First-principles data

Within DFT (PBE), Mn2OS (P-4m2) is found to have a formation enthalpy of -1.0 eV/atom. PdBa8Te5O24 (R3m) was studied in r2SCAN meta-GGA, where its maximum atomic magnetic moment μ_max equals 1.18 μB, its net magnetization equals 0.00 T and its energy change from FM to the most stable non-FM ordering equals -99.7 meV per magnetic atom. CoBO3 (C2/c) was studied in r2SCAN meta-GGA, where its net spin moment equals 0.0 μB/atom. Within r2SCAN meta-GGA, Li2YPd2As2 (R-3m) is found to have a D_calc of 6.44 g cm⁻³, an E_hull (compound itself excluded from the hull) of -20 meV atom⁻¹, a cohesive energy (E_coh) of 4.00 eV/atom and an electronic density of states at the Fermi level N(EF) of 0.20 per eV per atom. GdAgO2 (R-3m) was studied in r2SCAN meta-GGA, where its D_calc equals 7.16 g cm⁻³, its E_hull (compound itself excluded from the hull) equals 5 meV atom⁻¹ and its cohesive energy (E_coh) equals 5.52 eV/atom. Within DFT (PBE), MoTi3C2Se2 (P3m1) is found to have a bulk modulus B0 of 162 GPa. In the lab, Sc2O3 (Ia-3) shows a volume of 11.80 Å³/atom (diffraction). Sc2O3 (Immm) was studied in DFT (PBE), where its cell volume per atom equals 13 A^3/atom. Within the RPA on formation and cohesion (on PBEsol's orbitals), Li2ZrCl6 (P-31m) is found to have a RPA cohesive energy of 3.69 eV/atom. Ni2CaGe (R-3m) was studied in r2SCAN meta-GGA, where its D_calc equals 6.22 g cm⁻³, its E_hull (compound itself excluded from the hull) equals 32 meV atom⁻¹, its cohesive energy (E_coh) equals 4.23 eV/atom and its electronic density of states at the Fermi level N(EF) equals 0.28 per eV per atom. Si3As2P (P2/m) was studied in r2SCAN meta-GGA, where its D_calc equals 2.65 g cm⁻³, its E_hull (compound itself excluded from the hull) equals 36 meV atom⁻¹ and its cohesive energy (E_coh) equals 3.96 eV/atom. Within r2SCAN+rVV10, ZnYNa3S4 (R3m) is found to have a net spin moment of 0.0 μB/atom. Within r2SCAN+U, TiV2O4 (Fd-3m) is found to have a formation enthalpy of -2.7 eV/atom.